Simulation summary

Within PBEsol+DMFT, RhAlK2SeS3 in Cm, No. 8 (2 + 2 superlattice) is found to have a largest lasting moment of a d shell in the paramagnet of 0.047 μB and a largest instantaneous moment of a d shell of 1.157 μB.

Within DFT-PBEsol, Sn2Ti3Zr3 in P-3m1, No. 164 (2 + 2 superlattice) is found to have a volume of 19 Å³/atom.

AlPdNi in P4/nbm, No. 125 (2 + 2 superlattice) was studied in DFT-HSE06, where its density of states within about 0.4 eV of the Fermi level equals 0.328 states/eV per atom.

4H-SiC was studied in HSEsol, where its calculated band gap equals 3.1 eV. Measurements on it find a band gap of 3.3 eV (4H, indirect).

Within DFT-HSE06, Cr4TiHf in F-43m, No. 216 (1 + 1 superlattice) is found to have an elastic Debye temperature of 399.9 K.

Within SG4, B8 MgTe is found to have a volume of 26 Å³/atom. Experimentally, MgTe (P63mc) has a volume of 32.42 Å³/atom (diffraction).

Within DFT-PBEsol, MgBaPH in P3m1, No. 156 is found to have a mean electron effective mass of 0.30 m_e.

Within DFT (LDA), Cu3KRb2AsP in R3m, No. 160 (remark: doubtful: it includes the strain energy of another functional's geometry) is found to have a formation energy of -0.2 eV/atom.

ZnMgPN3 in Cm, No. 8 (1 + 1 superlattice) was studied in r²SCANh, where its calculated band gap equals 4.1 eV.

Within MS-B86bl, Sn2Mg2SbPAs2 in P1, No. 1 (1 + 1 superlattice) is found to have a calculated band gap of 0.8 eV.

CoNb3 in Pm-3n, No. 223 was studied in DFT-PBEsol, where its calculated band gap equals 0.0 eV.

Within DFT-r2SCAN, Bi2Zn2Ba in I4/mmm, No. 139 is found to have a volume of 28 Å³/atom.

Within v2-sregTM, MoSi2-type ZnTi2 is found to have a density of states within about 0.4 eV of the Fermi level of 0.836 states/eV per atom.

TlF in Cmcm, No. 63 was studied in PBE0, where its calculated band gap equals 3.5 eV.

Al2AgS3Br in Cm, No. 8 was studied in DFT-r2SCAN, where its volume equals 24 Å³/atom.

Na2RhSbSe4 in P2/m (1 + 1 superlattice) was studied in PET-OMat-S (machine-learned potential), where its volume equals 24 Å³/atom.